With DFT (PBEsol), we obtain for β-Ag2Te (P21/c) a volume of 21.8 Å³ per atom. In the lab, it shows a volume of 22.58 Å³/atom (295 K, diffraction).